DFT results

KMg4Sb3 in R-3m, +2% biaxial strain in the (0001) plane by DFT-HSE06 → lattice strain perpendicular to the (0001) planes -1.089 %
Sb2Se2Te in R3m, uniaxial strain ε = -1% along [0001] by optB86b-vdW → atomic volume 28.6 Å³/atom; vs measured: unstrained Sb2Se2Te (R3m): volume 28.79 Å³/atom (diffraction)